DFT results

CaCo2SiP (space group I4mm) by PBEsol+DMFT => theoretical E_gap 0.00 eV
barium osmium cobalt oxide BaOsCoO6 (space group P312), neutral vacancy on the O sublattice (VO), periodic cell with 27 atoms by HSE06 (remark: doubtful) => theoretical largest spacing between adjacent energy levels near the Fermi level 1.293 eV, theoretical energy gap between occupied and unoccupied states 1.293 eV, net μ_spin per cell 1 μB, maximum local spin moment 1.014 μB
Ruddlesden–Popper NaLaTiO4, (100) slab, 9.4 Å thick film by MACE-MPA-0 (machine-learned potential) => specific surface energy 0.84 J/m²
Te2As2S (space group R-3m), 2D sheet, 1L by LDA => CBM depth below vacuum 4.02 eV
intermetallic Ba2Pd4AuSn3 (space group C222), Ga replacing Sn (GaSn) (5-fold site), 1 of 9 replaced by r2SCAN => electronic density of states near the Fermi level (within about 0.4 eV) 0.503 states/eV per atom
hafnium palladium copper silicide HfPdCuSi2 (space group I-4m2) by PBEsol (remark: without LO-TO splitting) => highest phonon wavenumber at q = 0 (without LO–TO splitting) 545 cm⁻¹
intermetallic NbPd2Al3 (space group P4/mmm) by PBEsol => formation energy -0.70 eV/atom
cubic Pt3Al, Pb replacing Al (PbAl), 1 of 8 replaced by SOGGA => electronic density of states near the Fermi level (within about 0.4 eV) 0.551 states/eV per atom
cesium potassium palladium hydride CsKPdH2 (space group I4mm), (110) slab, 6.0 Å thick film by LDA => theoretical E_gap 1.58 eV
GaGe2Bi (space group I-42d), (110) slab, 4.2 Å thick film by WC => electronic density of states near the Fermi level (within about 0.2 eV) 0.299 states/eV per atom
SrRuO3 (SRO) (space group I4/mcm), Be replacing Ru (BeRu), 1 of 8 replaced by r2SCAN => a 5.473 Å, c 7.937 Å, average bond length at the dopant site (6 nearest neighbors) 1.938 Å, relative change in mean atomic volume -2.012 %
AgCu2O4 (space group C2/c), Pt substituting for Cu, 1 in 8 by N12 (remark: doubtful: it includes the strain energy of another functional's geometry) => energy of substitution -0.34 eV
intermetallic Ir2AuZn3 (space group P4/mmm), Al replacing Zn (AlZn) (next to 4 Au, 4 Ir and 6 Zn), 1 of 12 replaced by optB88-vdW (remark: doubtful) => electronic density of states near the Fermi level (within about 0.4 eV) 0.277 states/eV per atom
Ti9ZnIn2 (space group P4/mmm) by HSEsol => electronic density of states near the Fermi level (within about 0.4 eV) 0.849 states/eV per atom
radium gallium arsenide RaGaAs (space group P3m1), (11-20) slab, 6.5 Å thick film by SG4 => theoretical smallest valence-to-conduction band gap at the same k-point 0.536 eV
intermetallic Hf2PdAg3 (space group P4mm), neutral Ag-on-Hf antisite defect (AgHf) (next to 9 Ag and 1 Pd), 24-atom supercell, elemental reference states by LDA (remark: doubtful: it includes the strain energy of another functional's geometry) => E_f 0.95 eV
yttrium gallium sulfide Y3GaS6 (space group Cmc21), Zn replacing Ga (ZnGa), 1 of 4 replaced by r2SCAN => a 10.66 Å, lattice parameter b 13.32 Å, c 6.442 Å, average bond length at the dopant site (4 nearest neighbors) 2.336 Å, relative change in mean atomic volume -0.258 %
D03-ordered triiron aluminide, Au replacing Al (AuAl), 1 of 8 replaced by LDA => electronic density of states near the Fermi level (within about 0.4 eV) 1.119 states/eV per atom, spin polarization P close to the Fermi level -28.95 %, net μ_spin per cell 48.47 μB, maximum local spin moment 2.376 μB
intermetallic Rh4Co5 (space group I4/mmm) by PBEsol+DMFT => maximum dynamically screened moment of a d shell in the paramagnetic state 0.791 μB, maximum instantaneous local moment of a d shell 1.664 μB, mass enhancement factor 1.959
HfNb2Si2 (space group P4/mbm), (100) surface, 3.4 Å film by PBEsol => electronic density of states near the Fermi level (within about 0.2 eV) 1.528 states/eV per atom
MgGeP2 (space group I-42d), Be substituting for Mg, 1 in 10 by HSE06 (remark: doubtful: it includes the strain energy of another functional's geometry) => energy of substitution 0.78 eV
AgAlS2 (silver aluminum sulfide) (space group P3m1), Bi replacing Ag (BiAg), 1 of 9 replaced by evGW@r2SCAN (remark: doubtful) => theoretical largest spacing between adjacent energy levels near the Fermi level 0.895 eV [observed: undoped AgAlS2 (I-42d): band gap = 3.13 eV (single crystal, room-temperature gap)]
intermetallic Pd2AuCu4 (space group Cmcm) by EAM (force field) (remark: doubtful: it relaxed to a cell whose proportions differ from the given one's by over 8%) => mean atomic volume 13.6 Å^3/atom
sodium copper oxide Na8Cu5O10 (space group Cm), neutral vacancy on the Na sublattice (VNa) (site 4 of 5), periodic cell with 46 atoms by r2SCAN => electronic density of states near the Fermi level (within about 0.4 eV) 0.178 states/eV per atom, spin polarization P close to the Fermi level 80.94 %, net μ_spin per cell 5 μB, maximum local spin moment 0.544 μB
yttrium iron chromium silicide YFeCrSi2 (space group I-4m2), (100) slab, 7.7 Å thick film by WC => net magnetic moment μ 0.69 μB per atom
thorium cobalt silicide ThCo9Si2 (space group I41/amd), Al replacing Co (AlCo) (10-fold site), 1 of 18 replaced by HSE06 (remark: doubtful: the cell isn't fully relaxed) => electronic density of states near the Fermi level (within about 0.4 eV) 0.284 states/eV per atom, spin polarization P close to the Fermi level 12.16 %, net μ_spin per cell 30.9 μB, maximum local spin moment 2.075 μB
CaMgCu2P2 (space group P-3m1), neutral Ca interstitial, 24-atom cell by HSE06 => electronic density of states near the Fermi level (within about 0.4 eV) 0.203 states/eV per atom
HfS2 (hafnium disulfide) (space group R-3m), 2D sheet, 2 monolayers by rVV10 => electron effective mass 0.44 m_0
chalcopyrite ZnSiAs2 (space group I-42d), Pt substituting for Zn, 1 in 10 by HSE06 => a 5.676 Å, c 10.73 Å, average bond length at the dopant site (4 nearest neighbors) 2.426 Å, relative change in mean atomic volume -0.265 %
lanthanum indium telluride La4InTe3 (space group I4/mmm), (100) slab, 16.0 Å thick film by HSE12 (remark: doubtful: it includes the strain energy of another functional's geometry) => specific surface energy 0.51 J/m²
Pt (platinum) (space group Fm-3m), (311) slab, 3.5 Å thick film by PBEsol => specific surface energy 2.18 J/m² [observed: Pt (Fm-3m): mean surface energy = 2.28 J/m² (polycrystal)]
YBiNb2O8 (space group I-4) by HSE06 => theoretical E_gap 4.31 eV